When open-framework silicon (Si24) is calculated with Tersoff (force field), the bulk modulus B0 is 83 GPa. Experimentally, Si (Cmcm) has a bulk modulus of 91 GPa (powder, synchrotron X-ray diffraction in a diamond anvil cell).
We ran PBE on rock-salt tantalum carbide [No. 225] and found that its bulk modulus B0 is 328 GPa. When TaC (Fm-3m) is measured, the bulk modulus is 283 GPa (rock salt, single crystal, from measured single-crystal elastic constants).
We ran MACE-MPA-0 (machine-learned potential) on Ti3InN4 [Pm-3m] and found that its bulk modulus B0 is 250 GPa.
We ran PET-OMAD-S (machine-learned potential) on Pd₃Cd₃P₂ [No. 6] and found that its bulk modulus B0 is 103 GPa.
When SnSi₂ [No. 156] is calculated with PBEsol, the bulk modulus B0 is 69 GPa.
When MnFePdNi₉ [No. 38] is calculated with PET-OMat-S (machine-learned potential), the bulk modulus B0 is 182 GPa.
When Hg₈SSe₃Te₄ [No. 12] is calculated with PET-MAD-S 1.6 (machine-learned potential), the bulk modulus B0 is 57 GPa.
We ran PET-OMat-S (machine-learned potential) on ZrTi₂PtSi₄ [No. 6] and found that its bulk modulus B0 is 119 GPa.